Simulation summary

r²SCAN predicts that Fe6AlGaSi4 (iron aluminum gallium silicide) (I4/mmm) has a formation enthalpy of -0.21 eV/atom.

PET-OMat-S (machine-learned potential) gives ordered Mg0.25Zn0.75S (P3m1) a cell volume per atom of 20.9 Å³ per atom.

rVV10+SOC predicts that SnTe2 (tin telluride) (P-3m1) has an electronic density of states near the Fermi level (within about 0.2 eV) of 0.620 states/eV per atom.

PBEsol predicts that NaLaRuH6 (F-43m) has an incompressibility of 63 GPa.

LDA predicts that KClF2 (R-3m) has a CBM effective mass of 1.25 m0.

r²SCAN+rVV10 gives intermetallic HfZr2 (P-62m) an electronic density of states near the Fermi level (within about 0.2 eV) of 0.793 states/eV per atom.

MACE-MPA-0 (machine-learned potential) gives zinc-blende CdTe (F-43m) (+1.6% uniaxial strain along [110]) a cell volume per atom of 37.0 Å³ per atom. Experimentally, unstrained CdTe (F-43m) has a volume of 34.01 Å³/atom (diffraction).

LDA gives Pb4CdTeSe4 (I4/m) (remark: doubtful: it includes the strain energy of another functional's geometry) a formation enthalpy of -0.44 eV/atom.

HSE06 gives AgCd2AlTe4 (I-42m) (at 1.5 GPa) an a-axis length of 6.407 Å, a density of 5.648 g/cc, a mean nearest-neighbor separation of 2.680 Å and a mean distance between the cadmium site and the 4 closest atoms of 2.805 Å.

SevenNet-0 (machine-learned potential) gives intermetallic AgNi2In (P63/mmc) (remark: without LO-TO splitting) an ω_max(Γ) of 202 cm^-1.

PBEsol gives intermetallic Sc3NiIn2 (P4/mmm) an incompressibility of 85 GPa.

PBEsol predicts that TiNbSb (titanium niobium antimonide) (I4/mmm) has a formation enthalpy of -0.43 eV/atom.

HSE06 gives Cs2CaI2Cl2 (I4/mmm) (remark: doubtful: it includes the strain energy of another functional's geometry) a formation enthalpy of -2.01 eV/atom.

AM05 predicts that YCuTe2O8 (P-1) (on the lattice of YCuW2O8) has an electronic density of states near the Fermi level (within about 0.4 eV) of 0.216 states/eV per atom.

HSE06 gives intermetallic La2Ni2Sn (Immm) (on the lattice of La2Pd2Sn) an electronic density of states near the Fermi level (within about 0.2 eV) of 0.272 states/eV per atom.

HSE06 predicts that GeS2 (Fdd2) has a calculated minimum vertical band gap of 3.608 eV.